DFT results

magnesium copper selenide (MgCu2Se2) (P-4m2, #115), +0.5% uniaxial strain along [100] / rSCAN / average volume per atom 19.6 A^3/atom
dolomite (MgCaC2O6), -1.2% biaxial strain in the (0001) plane / DFT-PBEsol / average volume per atom 10.5 A^3/atom [experiment: unstrained MgCaC2O6 (R-3): volume = 10.71 Å³/atom (diffraction)]